lithium orthovanadate [Pnma, no. 62] by r2SCAN meta-GGA -> lattice constant a 10.81 Å, lattice constant b 6.300 Å, lattice constant c 5.045 Å, crystal density 2.625 g cm⁻³, mean nearest-neighbour distance 1.799 Å, smallest first-neighbour distance of oxygen 1.713 Å
BrCl<sub>2</sub>CsSn perovskite [P4/mmm, no. 123], +1% biaxial strain in the (001) plane by r2SCAN meta-GGA -> lattice constant a 5.625 Å, lattice constant c 5.842 Å, crystal density 3.616 g cm⁻³, mean nearest-neighbour distance 3.067 Å, smallest first-neighbour distance of bromine 2.921 Å, largest Br–ligand distance in the first coordination shell 2.921 Å
W3GeSi5 [Fmm2] by GGA-PBEsol -> lattice constant a 4.555 Å, lattice constant b 13.66 Å, lattice constant c 7.875 Å, crystal density 10.36 g cm⁻³, mean nearest-neighbour distance 2.592 Å, smallest first-neighbour distance of germanium 2.613 Å
Co<sub>4</sub>NdO<sub>7</sub>Sr [C2, no. 5] by PBE+U -> lattice constant a 8.878 Å, lattice constant b 9.113 Å, lattice constant c 6.241 Å, cell angle beta (conventional cell) 134.5 °
ordered Hf<sub>0.125</sub>Ti<sub>0.875</sub>Si [Cm, no. 8], -0.8% uniaxial strain along [010] by r2SCAN meta-GGA -> lattice constant a 10.06 Å, lattice constant b 7.245 Å, lattice constant c 6.586 Å, crystal density 5.105 g cm⁻³, mean nearest-neighbour distance 2.478 Å, smallest first-neighbour distance of silicon 2.357 Å
GeMoS<sub>8</sub>Y<sub>2</sub> [I-4m2, no. 119] by GGA-PBEsol -> lattice constant a 8.903 Å, lattice constant c 7.337 Å, crystal density 3.443 g cm⁻³, mean nearest-neighbour distance 2.295 Å, smallest first-neighbour distance of molybdenum 2.172 Å, largest Mo–ligand distance in the first coordination shell 2.172 Å
Sb2S3, sheet by GGA-PBEsol -> lattice constant a 3.801 Å, lattice constant b 10.71 Å, mean nearest-neighbour distance 2.504 Å, vertical height h between the lowest and highest atoms 4.974 Å, smallest first-neighbour distance of antimony 2.430 Å, largest Sb–ligand distance in the first coordination shell 2.891 Å
ordered Mg<sub>0.5</sub>Zn<sub>0.5</sub>Cl<sub>2</sub>, 2D form by GGA-PBE -> lattice constant a 3.631 Å, lattice constant b 6.283 Å, mean nearest-neighbour distance 2.499 Å, vertical height h between the lowest and highest atoms 2.757 Å
Bi<sub>3</sub>Se<sub>2</sub>Te [P-3m1, no. 164], -1.5% biaxial strain in the (0001) plane by PBE+D3(BJ) -> lattice constant a 4.229 Å, lattice constant c 23.27 Å, crystal density 8.410 g cm⁻³, mean nearest-neighbour distance 2.958 Å, smallest first-neighbour distance of bismuth 2.872 Å, largest Bi–ligand distance in the first coordination shell 3.382 Å; vs lab value: unstrained Bi3Se2Te (telluronevskite, P-3m1): a = 4.264, c = 23.25 Å
Al<sub>3</sub>GaN<sub>6</sub>Sc<sub>2</sub> [Cm, no. 8], +2% uniaxial strain along [001] by GGA-PBEsol -> lattice constant a 11.62 Å, lattice constant b 3.235 Å, lattice constant c 7.799 Å, crystal density 3.778 g cm⁻³, mean nearest-neighbour distance 1.929 Å, smallest first-neighbour distance of aluminum 1.861 Å
Ba<sub>2</sub>O<sub>6</sub>TaTi [P4/mmm, no. 123], +0.8% uniaxial strain along [001] by r2SCAN meta-GGA -> lattice constant a 4.045 Å, lattice constant c 8.187 Å, crystal density 7.433 g cm⁻³, mean nearest-neighbour distance 2.175 Å, smallest first-neighbour distance of oxygen 2.014 Å, largest O–ligand distance in the first coordination shell 2.079 Å
platinum ditelluride [P-3m1, no. 164] by PBE+D3(BJ) -> lattice constant a 4.054 Å, lattice constant c 5.073 Å, crystal density 10.36 g cm⁻³, mean nearest-neighbour distance 2.705 Å; vs lab value: a = 4.026, c = 5.221 Å (Cd(OH)2 type, 293 K, X-ray powder diffraction), density = 9.8 g/cm³ (CdI2 type, single crystal, slightly Pt-deficient, trace S, hydrostatic weighing)
Ga<sub>4</sub>Na<sub>9</sub> [Cmcm, no. 63], at 1 GPa by r2SCAN meta-GGA -> lattice constant a 5.251 Å, lattice constant b 9.099 Å, lattice constant c 26.67 Å, crystal density 2.532 g cm⁻³, mean nearest-neighbour distance 2.849 Å, smallest first-neighbour distance of sodium 2.962 Å
MgO<sub>3</sub>Zn<sub>2</sub> [P2/m, no. 10] by GGA-PBE -> lattice constant a 5.270 Å, lattice constant b 3.049 Å, lattice constant c 7.456 Å, crystal density 5.629 g cm⁻³, mean nearest-neighbour distance 2.144 Å, cell angle beta (conventional cell) 90.07 °
Hf3Ti5Si8 [Pm] by GGA-PBE -> lattice constant a 6.709 Å, lattice constant b 3.709 Å, lattice constant c 10.21 Å, crystal density 6.534 g cm⁻³, mean nearest-neighbour distance 2.524 Å, cell angle beta (conventional cell) 90.30 °
niobium phosphide [I4<sub>1</sub>md, no. 109], +2% biaxial strain in the (001) plane by GGA-PBE -> lattice constant a 3.409 Å, lattice constant c 11.22 Å, crystal density 6.310 g cm⁻³, mean nearest-neighbour distance 2.550 Å, smallest first-neighbour distance of phosphorus 2.550 Å, largest P–ligand distance in the first coordination shell 2.576 Å; vs lab value: unstrained NbP (I41md): a = 3.332 Å; unstrained NbP (tetragonal, I41md): density = 6.54 g/cm³ (theoretical density)
ordered MoSe<sub>0.5</sub>Te<sub>1.5</sub> [P3m1, no. 156], -3% uniaxial strain along [0001] by rev-vdW-DF2 -> lattice constant a 3.485 Å, lattice constant c 13.38 Å, crystal density 7.712 g cm⁻³, mean nearest-neighbour distance 2.669 Å, smallest first-neighbour distance of selenium 2.568 Å, largest Se–ligand distance in the first coordination shell 2.568 Å
F<sub>9</sub>O<sub>3</sub>V<sub>4</sub> [C2, no. 5] by PBE+U -> lattice constant a 9.444 Å, lattice constant b 5.339 Å, lattice constant c 9.245 Å, cell angle beta (conventional cell) 108.9 °
Br<sub>2</sub>HfP<sub>2</sub>Sn [Pm, no. 6] by PBE+D3(BJ) -> lattice constant a 5.690 Å, lattice constant b 3.778 Å, lattice constant c 6.857 Å, crystal density 5.850 g cm⁻³, mean nearest-neighbour distance 2.606 Å, cell angle beta (conventional cell) 91.91 °
Li<sub>2</sub>MnO<sub>8</sub>P<sub>2</sub> [C2/c, no. 15] by PBE+U -> lattice constant a 9.386 Å, lattice constant b 8.015 Å, lattice constant c 9.175 Å, cell angle beta (conventional cell) 118.3 °
F<sub>2</sub>H<sub>2</sub>InLi [R3m, no. 160], at 8 GPa by GGA-PBEsol -> lattice constant a 3.793 Å, lattice constant c 13.95 Å, crystal density 4.638 g cm⁻³, mean nearest-neighbour distance 1.849 Å, mean distance d<sub>avg</sub> of the 8 nearest atoms from the In site 2.152 Å
Ge<sub>2</sub>N<sub>2</sub>O [Cmc2<sub>1</sub>, no. 36] by GGA-PBE -> lattice constant a 9.459 Å, lattice constant b 5.850 Å, lattice constant c 5.193 Å, crystal density 4.375 g cm⁻³, mean nearest-neighbour distance 1.816 Å, smallest first-neighbour distance of oxygen 1.793 Å; vs lab value: a = 9.312, b = 5.755, c = 5.105 Å (diffraction, on the paper's own axes)
Ge<sub>2</sub>MgO<sub>4</sub>Sn [I4mm, no. 107] by rev-vdW-DF2 -> lattice constant a 3.731 Å, lattice constant c 17.81 Å, crystal density 4.720 g cm⁻³, mean nearest-neighbour distance 2.058 Å, smallest first-neighbour distance of magnesium 1.967 Å, largest Mg–ligand distance in the first coordination shell 1.967 Å
TaSi3C2Ge2 [Pm], +0.8% uniaxial strain along [100] by GGA-PBE -> lattice constant a 5.171 Å, lattice constant b 2.986 Å, lattice constant c 7.615 Å, crystal density 6.137 g cm⁻³, mean nearest-neighbour distance 2.057 Å, smallest first-neighbour distance of carbon 1.818 Å
Li<sub>4</sub>OS<sub>3</sub>Zr [Cmc2<sub>1</sub>, no. 36], +1.6% uniaxial strain along [100] by GGA-PBE -> lattice constant a 9.932 Å, lattice constant b 8.790 Å, lattice constant c 7.371 Å, crystal density 2.386 g cm⁻³, mean nearest-neighbour distance 2.169 Å, smallest first-neighbour distance of oxygen 1.965 Å
ordered Cd<sub>0.5</sub>Hg<sub>0.5</sub>Se<sub>0.5</sub>Te<sub>0.5</sub> [R3m, no. 160], at 3 GPa by GGA-PBE -> lattice constant a 4.452 Å, lattice constant c 21.75 Å, crystal density 6.932 g cm⁻³, mean nearest-neighbour distance 2.690 Å, smallest first-neighbour distance of selenium 2.654 Å, largest Se–ligand distance in the first coordination shell 2.673 Å
Ba<sub>3</sub>O<sub>9</sub>SnTi<sub>2</sub> [Cmmm, no. 65] by r2SCAN meta-GGA -> lattice constant a 5.714 Å, lattice constant b 17.14 Å, lattice constant c 4.053 Å, crystal density 6.446 g cm⁻³, mean nearest-neighbour distance 2.157 Å, smallest first-neighbour distance of barium 2.776 Å
CdI2-type magnesium iodide, +1.6% biaxial strain in the (0001) plane by r²SCAN+D3(BJ) -> lattice constant a 4.220 Å, lattice constant c 6.840 Å, crystal density 4.378 g cm⁻³, mean nearest-neighbour distance 2.939 Å, smallest first-neighbour distance of magnesium 2.939 Å, largest Mg–ligand distance in the first coordination shell 2.939 Å; vs lab value: unstrained MgI2 (CdI2 type, P-3m1): a = 4.14 Å; unstrained MgI2 (P-3m1): density = 4.43 g/cm³ (298 K)
Mn3PtZn4 [Cmmm], spins ferromagnetic by GGA-PBEsol -> lattice constant a 7.237 Å, lattice constant b 7.741 Å, lattice constant c 3.778 Å, crystal density 9.752 g cm⁻³, mean nearest-neighbour distance 2.609 Å
MgSnO2 [P4mm], at 6 GPa by PBE+D3(BJ) -> lattice constant a 3.815 Å, lattice constant c 3.977 Å, crystal density 5.022 g cm⁻³, mean nearest-neighbour distance 2.038 Å, smallest first-neighbour distance of oxygen 1.986 Å, largest O–ligand distance in the first coordination shell 2.194 Å
Cs<sub>4</sub>F<sub>12</sub>Mn<sub>3</sub>Ni [R-3m, no. 166] by PBE+U -> lattice constant a 6.342 Å, lattice constant c 30.74 Å
Fe<sub>4</sub>La<sub>7</sub>Ni<sub>12</sub> [I-42m, no. 121] by GGA-PBE -> lattice constant a 7.331 Å, lattice constant c 14.76 Å